DFT results

| Crystal | Symmetry | System | experiment | Theory | Remark | Result |
|---|---|---|---|---|---|---|
| tetragonal Bi1 Ti2 | #139 | - | - | r2SCAN+rVV10 | - | shear modulus 35 GPa; Young's modulus 92 GPa |
| tetragonal Ga2 Mg1 N4 Si1 | #121 | temperature: 300, grain: 20, mass of: Ga, mass: 26.0 | - | Boltzmann equation in r2SCAN, with Ga's mass set to 26 | - | share of the lattice thermal conductivity that is tunnelling between modes at 300 K by the Boltzmann equation in r2SCAN, with one element's mass changed 0.23 %; share of the heat-carrying phonons' scattering that is by four-phonon collisions at 300 K by the Boltzmann equation in r2SCAN, with one element's mass changed 2.0 %; free path beyond which half of the heat is carried at 300 K by the Boltzmann equation in r2SCAN, with one element's mass changed 193.6 nm; lattice thermal conductivity along a at 300 K by the Boltzmann equation in r2SCAN, with one element's mass changed 113.56 W/(m K); lattice thermal conductivity along b at 300 K by the Boltzmann equation in r2SCAN, with one element's mass changed 113.56 W/(m K); lattice thermal conductivity along c at 300 K by the Boltzmann equation in r2SCAN, with one element's mass changed 108.61 W/(m K) |
| monoclinic O8 S2 Sc1 V1 | #14 | - | - | HSE06 hybrid DFT | - | magnetic moment 0.00 μB per atom |
| monoclinic wolframite ScNbO4 | - | - | - | HSE06 hybrid DFT | without LO-TO splitting | highest zone-center phonon 837 cm⁻¹ |
| rhombohedral C1 N1 Ti2 (10-14) | #166 | - | - | r2SCAN meta-GGA | - | surface energy 1.57 J/m² |
| trigonal I1 Na1 Ni1 O6 (11-22) | #149 | no spin | - | r2SCAN+U | - | ionization energy 5.86 eV |
| monoclinic O5 Sb1 V1 | #15 | - | - | r2SCAN+U | - | formation energy -1.94 eV per atom |
| TiTa2C3 | P-3m1 | (10-12) surface | - | r2SCAN meta-GGA | - | work function 3.56 eV |
| tetragonal Be1 Ca2 N2 | #139 | - | - | Boltzmann equation in the hybrid HSE06 | - | share of the lattice thermal conductivity that is tunnelling between modes at 300 K by the Boltzmann equation in HSE06 1.22 %; ratio of the best direction's lattice thermal conductivity to the worst's at 300 K by the Boltzmann equation in HSE06 1.42; lattice thermal conductivity in its worst direction at 300 K by the Boltzmann equation in HSE06 11.00 W/(m K); mean width of the phonons, as a share of their frequency, at 300 K by the Boltzmann equation in HSE06 1.27 %; mean lattice thermal conductivity in HSE06 at 300 K 14.05 W/(m K) |
| Nb3Au2 | I4/mmm | - | - | r2SCAN meta-GGA | - | formation energy -0.19 eV per atom |
| trigonal C1 F2 N2 Sr2 | #164 | - | - | HSE06 hybrid DFT | - | formation energy -2.24 eV per atom |
| Ga1 Sb1 (110) | - | - | ionisation energy 4.76 eV (single crystal, (110) face, photoelectric threshold) | r2SCAN meta-GGA | - | ionization energy 4.68 eV |
| tetragonal Fe3 Ir1 (111) | #123 | - | - | r2SCAN meta-GGA | - | work function 4.86 eV |
| orthorhombic Cu2 Ga5 La1 | #71 | - | - | r2SCAN meta-GGA | - | calculated band gap 0.00 eV |
| CuCdAlTe3 | Cm | - | - | HSE06 hybrid DFT | - | calculated least direct gap 1.52 eV; calculated band gap with spin-orbit coupling 1.36 eV |
| monoclinic Cd3 S1 Te2 | #9 | - | - | r2SCAN meta-GGA | - | calculated band gap 1.10 eV |
| tetragonal K1 Li1 S2 Zn1 (001) | #119 | - | - | r2SCAN+rVV10 | may be polar | surface energy 1.23 J/m² |
| cubic ordered Mg0.25Cd0.75Se | #215 | - | - | HSE06 hybrid DFT | - | formation energy -0.92 eV per atom |
| 4H-NbSe2 | #187 | double counting: fixed, kelvin: 600, wavelength: 633 | NbSe2 (P-6m2): band gap 0 eV (a metal, no gap) | r2SCAN+DMFT at 600 K with no U on the anions and a fixed double counting | - | paramagnet's gap in DMFT's optics 0.0 eV; daylight transmittance of a metal's 10 nm film by DMFT 46 % |
| tetragonal Ge2 Mo1 Ti2 | #127 | - | - | r2SCAN meta-GGA | - | bulk modulus 169 GPa |
| PbCd6O8 | Fm-3m | - | - | HSE06 hybrid DFT | - | calculated least direct gap 1.28 eV |
| hexagonal B2 La1 Rh3 | #191 | - | - | DFT (PBEsol) | - | logarithmic mean energy of the phonons that couple 15.9 meV; London penetration depth without defects 50 nm; coherence length without defects 86 nm; spread of the superconducting gap over the Fermi surface 78 %; product of λ and the phonons' mean square energy 515 meV² |
| α-Cu3V2O8 | P-1 | - | - | HSE06 hybrid DFT | - | free path beyond which half of the heat is carried at 300 K by the Boltzmann equation in HSE06 29.2 nm; share of the heat-carrying phonons' scattering that is by four-phonon collisions at 300 K by the Boltzmann equation in HSE06 10.2 % |
| tetragonal Al3 Fe1 Mn2 (102) | #123 | - | - | r2SCAN meta-GGA | - | work function 4.41 eV |